Calculated properties

crystal & symmetry & system & method & remark & mean electron mass [m_e] & lab value \\
\hline
GaAlBAs2P & C2 & - & r2SCAN & - & 0.37 & - \\
HfSnO₄ & I4₁/amd & - & rSCAN & - & 0.39 & - \\
Na₂TeF₆ & P312 & - & PBEsol & doubtful & 1.61 & - \\
Ag₂Cu₃F₈ & C2/m & - & r2SCAN & doubtful & 8.61 & - \\
HgZn₂Te₃ & I4̄m2 & - & GLLB-SC & - & 0.05 & - \\
Ba2PbSc4O9 & R-3m & - & r2SCAN & - & 0.57 & - \\
Li₄TaNbV₂S₈ & Imm2 & - & r2SCAN & doubtful: the gap is so narrow that the bands may be inverted & 0.86 & - \\
Ga₂AlTe₃ & C2/m & - & r2SCAN+D3(BJ) & - & 0.25 & - \\
Rb2TaSBr5 & I4mm & - & PBEsol & - & 1.10 & - \\
ordered HgSe₀.₇₅S₀.₂₅ & Pm & - & HSE06+D3(BJ) & - & 0.33 & - \\
LaZnPS & R3̄m & - & r2SCAN+SOC & - & 0.21 & - \\
Cs₃K₂AuAs₂ & R3̄m & - & N12 & - & 0.19 & - \\
Zn₅S₂SeTe₂ & R3m & - & PBEsol & - & 0.10 & - \\
Hg₃InGa₂Te₃I₃ & P31m & - & SCAN+rVV10 & - & 0.12 & - \\
KSrCaBiO₅ & Imm2 & - & PBEsol & - & 0.56 & - \\
NiO2 & R-3m & sheet, 3 layers & TASK & - & 0.97 & - \\
KRb₃Al₄As₄O₂ & P1 & - & r2SCAN & - & 0.35 & - \\
InGa₂AlO₆ & C2/c & - & r2SCAN & - & 0.28 & - \\
ordered In₀.₅Ga₀.₅S & P6₃mc & nanosheet, 3L & PBEsol+D3(BJ) & - & 0.21 & - \\
ZnPS₃ & P1̄ & nanosheet, 1 layer thick & HSE06+D3 & doubtful & 0.58 & - \\
K₄CuAgSb₂ & C2/m & - & mBJ & - & 0.50 & - \\
Ba₂SnTiO₆ & Fm3̄m & - & LDA & doubtful & 2.81 & - \\
Ag₄Al₃GaS₈ & C2 & - & rMS-RPBEl & - & 0.23 & - \\
Zr2TiSiO8 & Pm & - & WC & doubtful & 4.40 & - \\
Al₅P₃AsSb & R3m & - & mTASK & - & 0.33 & - \\
Bi₂Te₃ & R3m & nanosheet, 1 layer thick & HLE17 & - & 0.13 & - \\
Hf₃SiO₈ & Immm & - & r2SCAN+rVV10 & - & 0.87 & - \\
ZnCdSi₂As₄ & I4̄ & - & r2SCAN & - & 0.10 & - \\
ordered Mg₀.₅Cd₀.₅Se & P4̄m2 & - & LDA & - & 0.12 & - \\
MgCdHg₄S₆ & Cm & - & v2-sregTM & - & 0.09 & - \\
WMoS2Se2 & C2/m & - & rVV10 & doubtful & 0.73 & - \\
SrTiO₃ & R3m & - & r2SCAN & - & 0.71 & SrTiO3 (Pm-3m): electron mass = 1.5 mₑ (a cyclotron mass, at a low temperature, by quantum oscillations, on electron-doped single crystals) \\